{"compound": "bcc Fe", "method": "DFT (LDA)", "elastic stiffness constant C12 [GPa]": 199.4, "elastic stiffness constant C44 [GPa]": 152.6, "largest single-site spin moment (m_max) [μB]": 1.917, "Poisson's ratio (Hill)": 0.298, "speed of sound (longitudinal, polycrystalline) [km/s]": 6.797, "S-wave velocity of the polycrystalline material [km/s]": 3.648, "experiment": "C12 136 GPa (bcc, single crystal, 300 K, adiabatic), C44 116 GPa (α (ferrite), single crystal), ordered moment 2.2 μB (for Fe, by neutron scattering), Poisson's ratio 0.29 (α, bcc), longitudinal speed of sound 5.94 km/s (polycrystal), transverse speed of sound 3220 m/s"}
{"compound": "N2VZr", "space_group": "P4/mmm, #123", "method": "DFT-PBEsol", "elastic stiffness constant C12 [GPa]": 224.1, "elastic stiffness constant C13 [GPa]": 88.51, "elastic stiffness constant C33 [GPa]": 551.5, "elastic stiffness constant C44 [GPa]": 120.5, "largest single-site spin moment (m_max) [μB]": 0.646, "Poisson's ratio (Hill)": 0.246}
{"compound": "face-centered cubic Co", "method": "DFT-PBE", "elastic stiffness constant C12 [GPa]": 175.5, "elastic stiffness constant C44 [GPa]": 146.9, "largest single-site spin moment (m_max) [μB]": 1.735, "Poisson's ratio (Hill)": 0.293, "speed of sound (longitudinal, polycrystalline) [km/s]": 6.316, "S-wave velocity of the polycrystalline material [km/s]": 3.416, "experiment": "C12 160 GPa (298 K), C44 92 GPa (298 K), Poisson's ratio 0.337 (β (fcc), 298 K); Co (P63/mmc): transverse speed of sound 3000 m/s, or 3 km/s; Co (cubic close-packed (fcc), nanocrystalline, Fm-3m): ordered moment 1.8 μB (film, 21.6 nm, for Co, 300 K, SQUID magnetometry); Co (hcp, P63/mmc): longitudinal speed of sound 5730 m/s (293 K)"}
{"compound": "Ni", "space_group": "Fm-3m, #225", "method": "DFT (LDA)", "elastic stiffness constant C12 [GPa]": 212.1, "elastic stiffness constant C44 [GPa]": 156.3, "largest single-site spin moment (m_max) [μB]": 0.622, "Poisson's ratio (Hill)": 0.309, "speed of sound (longitudinal, polycrystalline) [km/s]": 6.509, "S-wave velocity of the polycrystalline material [km/s]": 3.422, "experiment": "C12 147 GPa (fcc, single crystal), C44 118.5 GPa (298 K), ordered moment 0.62 μB (for Ni, neutron scattering), Poisson's ratio 0.3 (fcc), longitudinal speed of sound 6040 m/s (298 K), transverse speed of sound 3000 m/s (298 K)"}
{"compound": "Co3Fe", "space_group": "Pm-3m, #221", "method": "DFT (r2SCAN)", "elastic stiffness constant C12 [GPa]": 184.6, "elastic stiffness constant C44 [GPa]": 134.4, "largest single-site spin moment (m_max) [μB]": 2.871, "Poisson's ratio (Hill)": 0.346, "speed of sound (longitudinal, polycrystalline) [km/s]": 5.784, "S-wave velocity of the polycrystalline material [km/s]": 2.806}
{"compound": "BaMnZn2", "space_group": "P4/mmm, #123", "system": "ferromagnetic order", "method": "DFT-PBE", "elastic stiffness constant C12 [GPa]": 41.91, "elastic stiffness constant C13 [GPa]": 34.93, "elastic stiffness constant C33 [GPa]": 107.7, "elastic stiffness constant C44 [GPa]": 33.07}
{"compound": "AlFe3", "space_group": "Fm-3m, #225", "method": "DFT-PBE", "elastic stiffness constant C12 [GPa]": 159.8, "elastic stiffness constant C44 [GPa]": 138.8, "largest single-site spin moment (m_max) [μB]": 2.362, "Poisson's ratio (Hill)": 0.335, "experiment": "C12 131 GPa (298 K), C44 131 GPa (298 K), ordered moment 1.46 μB (for Fe, Fe II site, average)"}
{"compound": "Fe3Li", "space_group": "Pm-3m, #221", "method": "DFT-PBEsol", "elastic stiffness constant C12 [GPa]": 133.7, "elastic stiffness constant C44 [GPa]": 119.6, "largest single-site spin moment (m_max) [μB]": 1.935, "Poisson's ratio (Hill)": 0.320}
{"compound": "L12 FePt3", "method": "DFT-PBEsol", "remark": "not the ground state", "elastic stiffness constant C12 [GPa]": 211.1, "elastic stiffness constant C44 [GPa]": 121.4, "largest single-site spin moment (m_max) [μB]": 3.144, "Poisson's ratio (Hill)": 0.331, "speed of sound (longitudinal, polycrystalline) [km/s]": 4.597, "S-wave velocity of the polycrystalline material [km/s]": 2.312, "experiment": "ordered moment 3.3 μB (Cu3Au type, for Fe, atomically ordered, neutron diffraction)"}
{"compound": "Al2Co", "space_group": "P-3m1, #164", "method": "DFT (LDA)", "elastic stiffness constant C12 [GPa]": 102.9, "elastic stiffness constant C13 [GPa]": 60.16, "elastic stiffness constant C33 [GPa]": 305.5, "elastic stiffness constant C44 [GPa]": 58.18, "largest single-site spin moment (m_max) [μB]": 0.474, "Poisson's ratio (Hill)": 0.288}
{"compound": "CrN2Zr", "space_group": "P4/mmm, #123", "method": "DFT (r2SCAN)", "elastic stiffness constant C12 [GPa]": 121.2, "elastic stiffness constant C13 [GPa]": 124.4, "elastic stiffness constant C33 [GPa]": 484.3, "elastic stiffness constant C44 [GPa]": 133.9, "largest single-site spin moment (m_max) [μB]": 3.105, "Poisson's ratio (Hill)": 0.231}
{"compound": "fcc Ru", "method": "DFT-PBEsol", "remark": "doubtful", "elastic stiffness constant C12 [GPa]": 246.8}
{"compound": "CdFeO2", "space_group": "P4/mmm", "system": "on the lattice of MgCdO2", "method": "DFT-PBEsol", "elastic stiffness constant C12 [GPa]": 138.1, "elastic stiffness constant C13 [GPa]": 139.4, "elastic stiffness constant C33 [GPa]": 224.0, "elastic stiffness constant C44 [GPa]": 40.73, "largest single-site spin moment (m_max) [μB]": 3.625, "Poisson's ratio (Hill)": 0.387}
{"compound": "L12 FeNi3", "method": "DFT-PBEsol", "elastic stiffness constant C12 [GPa]": 180.7, "elastic stiffness constant C44 [GPa]": 152.9, "largest single-site spin moment (m_max) [μB]": 2.832, "Poisson's ratio (Hill)": 0.289, "speed of sound (longitudinal, polycrystalline) [km/s]": 6.423, "S-wave velocity of the polycrystalline material [km/s]": 3.496, "experiment": "C12 148 GPa (298 K), C44 124 GPa (298 K), ordered moment 2.99 μB (Cu3Au type, for Fe, ordered state)"}
{"compound": "Cr2SnV", "space_group": "Fm-3m, #225", "method": "DFT (LDA)", "remark": "doubtful", "elastic stiffness constant C12 [GPa]": 132.0, "elastic stiffness constant C44 [GPa]": 86.82, "largest single-site spin moment (m_max) [μB]": 2.076, "Poisson's ratio (Hill)": 0.304, "speed of sound (longitudinal, polycrystalline) [km/s]": 5.954, "S-wave velocity of the polycrystalline material [km/s]": 3.161}
{"compound": "Al2CoPt", "space_group": "P4/mmm, #123", "method": "DFT-PBEsol", "elastic stiffness constant C12 [GPa]": 181.6, "elastic stiffness constant C13 [GPa]": 167.3, "elastic stiffness constant C33 [GPa]": 262.3, "elastic stiffness constant C44 [GPa]": 114.6, "largest single-site spin moment (m_max) [μB]": 0.726, "Drude ħω_p (rms average over x, y and z) [eV]": 5.888}